| compound | space group | system | experimental value | method | remark | result |
|---|---|---|---|---|---|---|
| NbRh | P4/mmm | - | - | r²SCAN | - | C13 179.1 GPa; C33 398.1 GPa; C44 111.4 GPa; Poisson's ratio from the Hill-averaged bulk and shear moduli 0.346; isotropic aggregate VP 5.790 km s⁻¹; speed of sound (shear waves, polycrystal) 2.812 km s⁻¹ |
| Y2Fe5Ni5 | Amm2 | +3% biaxial strain in the (001) plane | - | GGA-PBE | - | density of states within about 0.4 eV of the Fermi energy 0.990 states/eV per atom; degree of spin polarisation around EF -54.37 %; largest on-site spin moment 2.548 μB; mean in-plane stress σ∥ (positive = tensile) 6.000 GPa |
| hafnium zirconate | Cmmm | - | - | DFT-LDA | - | formation energy from the elements -3.8 eV atom⁻¹ |
| HfTi2N3 | C2/m | -3% (001) biaxial strain | - | PET-OMat-S (machine-learned potential) | - | E_strain 29.40 meV atom⁻¹; mean in-plane stress σ∥ (positive = tensile) -15.82 GPa |
| ScInGa2N4 | Pm | +4.5% axial strain in the [100] direction | - | HSE | doubtful: the step to a band edge, which was taken from another method's bands, may not hold here | calculated E_gap 2.3 eV |
| bismuth scandium oxide | P3m1 | - | - | GGA-PBEsol | - | lowest optical phonon frequency at Γ (imaginary shown as negative) 98.68 cm^-1; ε∞ (isotropic average) 7.055 |
| TiWRu2 | P4/mmm | -3% (001) biaxial strain | - | GGA-PBEsol | - | mean atomic volume 14 A^3/atom |
| VNbO4 | P-4m2 | - | - | GGA-PBE | doubtful | density of states within about 0.2 eV of the Fermi energy 0.236 states/eV per atom; degree of spin polarisation around EF 82.18 % |
| rock-salt indium monoarsenide | Fm-3m | - | InAs (F-43m): volume 27.79 Å³/atom (diffraction) | GGA-PBEsol | - | mean atomic volume 23 A^3/atom |
| In2Ga3N5 | C2 | -1% axial strain in the [010] direction | - | DFT-LDA | - | CBM effective mass 0.08 m_e |
| Al3BSb2As2 | Pmm2 | - | - | GGA-PBE | - | lowest optical phonon frequency at Γ (imaginary shown as negative) 45.34 cm^-1 |
| LaAl3O6 | R3 | - | - | GGA-PBE | - | formation energy from the elements -3.0 eV atom⁻¹ |
| Ta2NbN3 | P-6 | +1% (10-10) biaxial strain | - | PET-OMAD-S (machine-learned potential) | - | E_strain 3.681 meV atom⁻¹; mean in-plane stress σ∥ (positive = tensile) 5.258 GPa |
| PbCdBr4 | - | sheet, +0.5% biaxial strain in its plane | - | GLLB-SC | - | hole eff. mass (directional harmonic avg.) 1.236 m_e |
| Au2BiInO4 | P-3m1 | - | - | MACE-MPA-0 (machine-learned potential) | - | Voigt–Reuss–Hill shear modulus 25.49 GPa; Hill Young's modulus EH 70.01 GPa; C11 113.9 GPa; C12 66.73 GPa; C13 74.50 GPa; C33 199.1 GPa |
| boron nitride | - | 2D sheet, ε = +2.4% along the shortest lattice translation, zero transverse strain | - | HSEsol | - | IP 6.7 eV |
| CaSrO2 | P4/mmm | - | - | GGA-PBEsol | - | mean atomic volume 17 A^3/atom |
| In2Au2O3S3 | C2 | -1% (100) biaxial strain | - | HSE06@PBE | - | calculated Eg (direct) 1.679 eV |
| Au9InSn2 | P2 | - | - | r²SCAN | - | formation energy from the elements 0.0 eV atom⁻¹ |
| Al4S3Se3 | P2/m | +0.75% axial strain in the [100] direction | - | PBE+D3(BJ) | doubtful | hole eff. mass (directional harmonic avg.) 0.565 m_e |
| galena (PbS) | Fm-3m | +2.25% biaxial strain in the (001) plane | unstrained PbS (Fm-3m): band gap 0.41 eV (direct) | GW (G0W0@PBE) | - | calculated E_gap 0.9 eV |
| tripotassium hexafluorocobaltate | Fm-3m | - | - | GGA-PBEsol | - | magnetic moment 0.4 μB per atom |
| B33 HfNi | Cmcm | - | - | GGA-PBEsol | - | density of states within about 0.2 eV of the Fermi energy 0.620 states/eV per atom; average electron speed at the Fermi level 3.475 10⁵ m/s |
| Hf7ZrN8 | P-6m2 | - | - | MACE-MPA-0 (machine-learned potential) | - | Voigt–Reuss–Hill shear modulus 148.5 GPa; Hill Young's modulus EH 375.4 GPa; C11 475.1 GPa; C12 159.7 GPa; C13 147.3 GPa; C33 528.8 GPa |